compound, space group, case, functional, mean atomic volume [Å³/atom], measured
ZrSe3, "Cmcm, orthorhombic", -, rev-vdW-DF2, 24.2, ZrSe3 (P21/m): volume 23.89 Å³/atom (diffraction)
moganite (SiO2), "C2/c, monoclinic", (010) in-plane biaxial strain of +0.8%, r²SCAN, 12.9, "unstrained SiO2 (C2/c): volume 12.67 Å³/atom (298 K, diffraction)"
Sr2Bi2O7, "C2/m, monoclinic", -, PET-OMat-S (machine-learned potential), 20.3, -
Zr4N2O5, I4cm, +2% biaxial strain in the (110) plane, r2SCAN+rVV10, 12.2, -
B3 BeS, -, (001) in-plane biaxial strain of +1%, PBEsol+D3(BJ), 14.0, -
vysotskite (PdS), P42/m, +2.4% uniaxial strain along [100], PBEsol, 17.0, unstrained PdS (P42/m): volume 17.08 Å³/atom (diffraction)
ε-NbN, -, at p = 1.5 GPa, PET-OMat-S (machine-learned potential), 11.1, NbN (Fm-3m) at ambient pressure: volume 10.47 Å³/atom (diffraction)
ScTe4, "P4/mcc, tetragonal", -, PBEsol, 30.0, -